Calculated properties

crystal	space group	case	theory	calculated band gap [eV]	experiment
WMoO6	P21/m	P21/m order with 0% unlike pairs	rev-vdW-DF2	1.09	-
2H-Ag	-	uniaxially strained by +1% along [0001], zero transverse strain	DFT-LDA	0.00	unstrained Ag (Fm-3m): band gap = 0 eV (a metal, no gap)
NiCu	P63/mmc	-	DFT (PBE)	0.00	-
marcasite-type OsP$_2$	-	-	HSE03	1.27	band gap = 1.2 eV (C18)
tetragonal Mo5Si3	I4/mcm	+0.5% biaxial strain in the (001) plane	AM05	0.00	unstrained Mo5Si3 (I4/mcm): band gap = 0 eV (metallic, no gap)
PbSrSn$_2$O$_6$	P$\bar{6}$m2	-	LAK	3.12	-
GaAlO$_3$	R$\bar{3}$	-0.8% equibiaxial strain in (0001)	DFT (PBEsol)	3.82	GaAlO3 (alloy, R-3c): band gap = 6.45 eV (film, XPS energy-loss onset)
Co$_6$ZrSiGe$_5$	P$\bar{6}$m2	uniaxially strained by +1.5% along [1$\bar{1}$00], zero transverse strain	DFT (PBEsol)	0.00	-
Ba$_2$TiSnO$_6$	P4/mmm	-	r2SCAN meta-GGA	2.25	-
SrBrI	-	nanosheet	DFT (PBEsol)	4.40	-
SnSi$_5$C$_6$	P3m1	uniaxially strained by +2.4% along [0001], zero transverse strain	PBE0@PBE	2.23	-
SrCaTi$_2$O$_6$	Cmmm	-1% equibiaxial strain in (001)	PBEsol+U	2.25	-
HgSnS2	P-6m2	-	r2SCAN+rVV10	0.00	-
fluorite ZrO$_2$	-	at p = 12 GPa	PBE0	5.94	ZrO2 (cubic fluorite, Fm-3m) at ambient pressure: band gap = 5.8 eV (indirect)
CuSbCl4	C2/m	-	PBEsol0	2.76	-
CdNiO$_2$	R$\bar{3}$m	-	LDA (VWN)	0.00	-
Bi$_4$Sb$_2$STe$_8$	C2/m	-	r2SCAN meta-GGA	0.44	-
SrFBr	P63/mmc	-	HSE06 hybrid DFT	6.31	-
ScInN$_2$	P4/mmm	ε_[110] = -1%, uniaxial	r2SCAN0	2.62	-
LiH$_2$OBr	Cmcm	-	DFT (PBEsol)	4.48	-
B20 CoSi	P2$_1$3	-2% equibiaxial strain in (001)	DFT (PBEsol)	0.00	-
In2GaSe3	C2/m	-1.5% biaxial strain in the (001) plane	PBEsol+D3	0.86	-
Ge$_2$STe	Pm	-	DFT-LDA	0.00	-
Mo$_2$GaC	P6$_3$/mmc	using the Nb$_2$GaC cell parameters	DFT (PBEsol)	0.00	unstrained Mo2GaC (P63/mmc): band gap = 0 eV (a metal, no gap)
Ga5Al3N8	P3m1	-	HSE06@PBE	3.88	-
Ga$_2$AlN$_3$	P6$_3$mc	-	DFT-LDA	2.51	Ga2AlN3 (alloy, P63mc): band gap = 4.09 eV (film, photoluminescence peak)
Si$_3$C	R3m	at p = 15 GPa	DFT (PBE)	0.00	-
SiGe	R$\bar{3}$m	-	AM05	0.38	Si0.5Ge0.5 (alloy, amorphous): optical gap = 1.45 eV (film, hydrogenated a-Si,Ge:H, about 50 at.% Ge, glow discharge, Tauc plot)
InGaPAs	P3m1	ε_[0001] = +1.5%, uniaxial	HSE06@PBE	0.93	-
GeSiS$_2$Se$_2$	C2	ε_[001] = +1%, uniaxial	HSE06@PBE	2.56	-
CdZn$_4$S$_5$	R3m	-	PBE0	3.29	CdZn4S5 (alloy, F-43m): band gap = 3.25 eV (film, 190 nm, optical absorption)
TiO$_2$	P6$_2$22	-	DFT (PBEsol)	3.43	TiO2 (phase not stated): band gap = 3.2 eV